- Sc$_{6}$AgZn$_{5}$ (space group Cmmm): r²SCAN mean interband ε2 from 800 to 2500 nm 13
- Hf$_{2}$AuAl$_{3}$ (space group Fmmm): r²SCAN reflectance (450 nm) 50 %, reflectance (550 nm) 50 %, reflectance (633 nm) 51 %, reflectance (650 nm) 51 %
- Tl$_{3}$Co$_{2}$PaO$_{6}$ (space group C2/m): r2SCAN+U distance to the next valence band of its spin 0.00 eV
- LaCuAgZn$_{3}$ (space group P$\bar{6}$m2): r²SCAN plasma frequency 5.12 eV, rms Fermi velocity 6.27 ×10⁵ m/s, resistivity times mean free path 12.5 ×10⁻¹⁶ Ω m², lowest plasma frequency 4.96 eV, highest plasma frequency 5.42 eV, resistivity times mean free path along best axis 11.9 ×10⁻¹⁶ Ω m²
- BaMgAl$_{2}$Sn (space group Imm2): r²SCAN permittivity at 633 nm (ε1) 7.3, permittivity at 633 nm (ε2) 23
- Ca$_{2}$LaNi (space group Amm2): r²SCAN unscreened plasma energy of free electrons 3.16 eV, least unscreened plasma energy over polarisations 2.15 eV, lowest plasmon 9.98 eV, plasmonic quality −ε1/ε2 at 633 nm 0.42, sunlight absorbed by an opaque piece 40 %, daylight through a 10 nm film 37 %
- EuPdIn$_{4}$ (space group Cmcm): r²SCAN (remark: metallic, and in good metals electrons carry most of the heat) bulk over shear modulus 2.11, longitudinal sound speed 3.46 km/s, transverse sound speed 1.86 km/s, mean sound speed 2.08 km/s, Debye temperature 215 K, minimum lattice thermal conductivity 0.48 W/(m K)
- EuAl (space group Pmmn): r²SCAN (remark: metallic, and in good metals electrons carry most of the heat) bulk over shear modulus 1.54, longitudinal sound speed 3.62 km/s, transverse sound speed 2.13 km/s, mean sound speed 2.36 km/s, Debye temperature 235 K, minimum lattice thermal conductivity 0.49 W/(m K)
- CrPd$_{8}$Au$_{2}$ (space group C2/m): r²SCAN site moments (Cr) 3.21 μB
- ZnPuF$_{6}$ (space group Fm$\bar{3}$m): r²SCAN electron density of states mass 14 m_e, effective density of conduction states at 300 K 1.3e+21 per cm³, distance to the next conduction band of its spin 0.00 eV, hole density of states mass 38 m_e, effective density of valence states at 300 K 5.9e+21 per cm³, distance to the next valence band of its spin 0.24 eV
- IrCuGaAl (space group Cmme): r²SCAN elastic constant (C11) 349 GPa, elastic constant (C12) 122 GPa, elastic constant (C13) 133 GPa, elastic constant (C22) 339 GPa, elastic constant (C23) 112 GPa, elastic constant (C33) 308 GPa
- Sc$_{2}$AgSn (space group Fm$\bar{3}$m): r²SCAN absorption of a small sphere in water (400 to 700 nm) 17 μm²/μm³, absorption of a small sphere in water (700 to 1350 nm) 5.3 μm²/μm³
- LaMgPd2Si2 (space group P-3m1): r²SCAN (remark: metallic, and in good metals electrons carry most of the heat) bulk over shear modulus 2.19, longitudinal sound speed 5.23 km/s, transverse sound speed 2.78 km/s, mean sound speed 3.11 km/s, Debye temperature 348 K, minimum lattice thermal conductivity 0.85 W/(m K)
- Zr$_{3}$Pd$_{2}$Pt (space group P2$_{1}$/m): r²SCAN mean Bader basin volume (Zr) 14.3 Å³, mean Bader basin volume (Pd) 22.8 Å³, mean Bader basin volume (Pt) 25.8 Å³
- Rb$_{2}$MnI$_{2}$Cl$_{4}$ (space group I4/mmm): r2SCAN+U+rVV10 effective density of valence states at 300 K 3.4e+19 per cm³, distance to the next valence band of its spin 0.16 eV, distance to the valence top of the other spin 0.11 eV
- C$_{6}$H$_{12}$FeN$_{8}$O$_{8}$ (space group P$\bar{1}$): r2SCAN+rVV10 volume 9.4 Å³ per atom; vs experiment: volume 10.66 Å³/atom (123 K, diffraction)
- KTlZnCl4 (space group P21/m): r2SCAN+rVV10 electron effective mass 0.78 electron masses
- Y6RuBr10 (space group P-1): r2SCAN+rVV10 electron density of states mass 7.8 m_e, effective density of conduction states at 300 K 5.5e+20 per cm³, distance to the next conduction band of its spin 0.00 eV, hole mass 8.0 m_e, hole density of states mass 6.4 m_e, effective density of valence states at 300 K 4e+20 per cm³
- ScAuZn$_{2}$ (space group F$\bar{4}$3m): r²SCAN interband ε2 (0.5 eV) 7.8, interband ε2 (0.75 eV) 19, interband ε2 (1 eV) 38, interband ε2 (1.25 eV) 36, interband ε2 (1.5 eV) 29, interband ε2 (2 eV) 11
- Ag$_{4}$Au$_{5}$In (space group P4/mmm): r²SCAN unscreened plasma energy of free electrons 7.79 eV, plasmonic quality −ε1/ε2 at 633 nm 3.3, sunlight absorbed by an opaque piece 17 %, daylight through a 10 nm film 44 %, width of hyperbolic range 0.00 eV, mean interband ε2 from 800 to 2500 nm 28
- TaVO$_{4}$ (space group P2$_{1}$/c): r2SCAN+U bulk modulus 227 GPa
- TiTaNbRh (space group P4mm): r²SCAN mean Bader basin volume (Ti) 11.0 Å³, mean Bader basin volume (Ta) 16.3 Å³, mean Bader basin volume (Nb) 18.1 Å³, mean Bader basin volume (Rh) 20.4 Å³
- C14H15NO2S2 (space group P21): r2SCAN+rVV10 field gradient Vzz (N) 7.68 ×10²¹ V/m², field gradient's asymmetry (N) 0.69, quadrupole coupling size (N) 3.79 MHz, highest NQR line (N) 3.50 MHz
- CaNiAs$_{2}$ (space group P4/nmm): r²SCAN resistivity times mean free path along worst axis 67.9 ×10⁻¹⁶ Ω m²
- NdIrP (space group I4$_{1}$md): r²SCAN volume 19.9 Å³ per atom
- LaMg$_{2}$AuSn (space group I4mm), Mössbauer signal from 119Sn nuclei: r²SCAN isomer shift against CaSnO3 or SnO2 (Sn) 1.82 mm/s, quadrupole splitting (Sn) -0.76 mm/s, field gradient Vzz (Sn) 9.17 ×10²¹ V/m², field gradient's asymmetry (Sn) 0.00
- C$_{15}$H$_{7}$F$_{3}$N$_{2}$OS (space group P$\bar{1}$): r2SCAN with spin–orbit coupling valence spin splitting 0.00 meV, valence spin splitting coefficient α 0.00 eV Å, conduction spin splitting 0.00 meV, conduction spin splitting coefficient α 0.00 eV Å
- KTl2AsI6 (space group R3): r2SCAN+rVV10 field gradient Vzz (K) 0.90 ×10²¹ V/m², field gradient's asymmetry (K) 0.00, quadrupole coupling size (K) 1.32 MHz, highest NQR line (K) 0.658 MHz, field gradient Vzz (As) -0.37 ×10²¹ V/m², field gradient's asymmetry (As) 0.00
- La(SeO$_{4}$)Cl (space group C2/m): r2SCAN shifted to the HSE06 gap onset of direct absorption at 1 per μm 5.40 eV, theoretical onset above band gap 0.45 eV, onset of direct absorption at 10 per μm 6.00 eV, direct absorption at 589 nm 0.00 per μm, efficiency of an ideal solar cell 0.5 μm thick by direct absorption 0.0 %
- SrNbF$_{7}$ (space group P2$_{1}$/m): r²SCAN electrons per atom (filled shells, Nb 4d) 2.1, band centre from the valence band top (filled shells, Nb 4d) -3.68 eV, electrons per atom (filled shells, F 2p) 5.6, band centre from the valence band top (filled shells, F 2p) -1.83 eV
- TiAl$_{5}$ (space group P6$_{3}$22): r²SCAN colour CIELAB (L*) 82, colour CIELAB (a*) 2, colour CIELAB (b*) 1, colour CIELAB (C*) 2
- Ag6InGa8 (space group R-3): r²SCAN states at the Fermi level 0.28 per eV per atom